Calculated properties

Fe3PtNi8 [Pmmm], +1.5% biaxial strain in the (001) plane; PBEsol; net spin moment: 1.15 μ_B/atom
AlAsO$_{4}$ [P3$_{1}$21]; PBEsol; theoretical density: 3.304 g/cm^3; average nearest-neighbor distance ⟨d$_{NN}$⟩: 1.706 Å; lattice parameter along the a axis: 5.050 Å; unit-cell parameter c: 11.33 Å; mean distance between the aluminum site and the 4 closest atoms: 1.759 Å [experiment: density = 3.32 g/cm³ (alarsite), a = 5.04 Å (quartz type (C8))]
Zn$_{2}$AsI [P-6m2]; MS2; density of states at the Fermi level: 0.187 states/eV per atom; mean magnitude of the group velocity on the Fermi surface: 5.961 10⁵ m/s
NbNiSi [F-43m]; PBE; atomic volume: 15.2 Å³/atom
MnCoB$_{2}$ [Pmn2$_{1}$], uniaxial strain ε = +1.6% along [100]; PBE; lattice parameter along the a axis: 3.070 Å; lattice parameter b: 5.270 Å; unit-cell parameter c: 3.999 Å; theoretical density: 6.956 g/cm^3; average nearest-neighbor distance ⟨d$_{NN}$⟩: 1.974 Å; shortest Mn nearest-neighbour distance: 2.124 Å
Sr$_{4}$CuCrO$_{6}$ [Cmcm]; PBE+U; atomic volume: 15.6 Å³/atom
TiGeSi [Fdd2], at 3 GPa; PBE; maximum first-shell bond length around titanium: 2.825 Å; volumetric strain: -2.269 %
Fe2GeS2Se [Pc], -1.6% uniaxial strain along [001]; PBEsol (remark: doubtful); hole effective mass m$_{h}$* harmonically averaged over directions: 0.563 m₀
Zr$_{3}$Se$_{5}$S, atomically thin sheet, at the lattice parameters of Sn$_{3}$Se$_{5}$S; HSE03; calculated E$_{gap}$: 1.35 eV
MgCu$_{2}$O$_{4}$ [I4$_{1}$/a], at 6 GPa; revPBE+D3(BJ); hole effective mass m$_{h}$* harmonically averaged over directions: 2.815 m₀
In$_{2}$Ga$_{3}$N$_{5}$ [C2]; r²SCAN; calculated minimum direct band gap: 1.106 eV [experiment: In2Ga3N5 (alloy, P63mc): band gap = 2.05 eV (film, optical transmission)]
ZnGeO$_{3}$ [Cm]; MACE-MPA-0 (machine-learned potential); formation energy per atom: -1.58 eV/atom
Cu$_{2}$Bi$_{2}$PNCl$_{2}$ [R3m], at 1.5 GPa; rev-vdW-DF2; D(E) averaged from about 0.2 eV below to about 0.2 eV above E$_{F}$: 0.655 states/eV per atom
TiCu [P-6m2], at 2.5 GPa; RPBE; atomic volume: 14.7 Å³/atom [experiment: TiCu (P4/mmm) at ambient pressure: volume = 14.08 Å³/atom (diffraction)]
YNbO$_{4}$ [P2/c]; r²SCAN; calculated E$_{gap}$: 3.88 eV [experiment: YNbO4 (C2/c): optical gap = 4.4 eV (at an unstated temperature, from Tauc plots of transmittance, on a single crystal)]
HfZrMo$_{2}$N$_{4}$ [Pmm2], biaxial ε$_{∥}$ = +2%, (001) plane; LDA; calculated E$_{gap}$: 0.00 eV
Na$_{2}$SbNbO$_{6}$ [R-3]; PBEsol (remark: doubtful); average electron effective mass: 0.48 m₀
spinel CdCr$_{2}$O$_{4}$, (001)-layered antiferromagnetic order; PBEsol+U; net spin moment: 0.00 μ_B/atom
GeSi$_{2}$O$_{6}$ [C2]; PBE; lattice parameter along the a axis: 8.796 Å; lattice parameter b: 4.995 Å; unit-cell parameter c: 5.570 Å; theoretical density: 3.051 g/cm^3; average nearest-neighbor distance ⟨d$_{NN}$⟩: 1.645 Å; lattice parameter β (conventional cell): 90.66 °
Pb3SnRu2O9 [P4/mmm], +0.5% biaxial strain in the (110) plane; PBE (remark: doubtful: the average over energy may be far from the value at the Fermi level itself, and can even change the other way); D(E) averaged from about 0.4 eV below to about 0.4 eV above E$_{F}$: 0.354 states/eV per atom; spin polarization near the Fermi level: -19.27 %
MgLaLuO$_{4}$ [I4mm]; r²SCAN; hole effective mass m$_{h}$* harmonically averaged over directions: 2.058 m₀
Tl$_{2}$Ga$_{2}$S$_{3}$Se [Pm]; PET-MAD-S 1.6 (machine-learned potential); bulk modulus B$_{0}$: 27 GPa
Ba$_{2}$OS [R-3m], biaxial ε$_{∥}$ = -1%, (0001) plane; PBE+D3(BJ); calculated minimum direct band gap: 2.113 eV
TiCoSi [P-62m]; PW91; D(E) averaged from about 0.2 eV below to about 0.2 eV above E$_{F}$: 0.756 states/eV per atom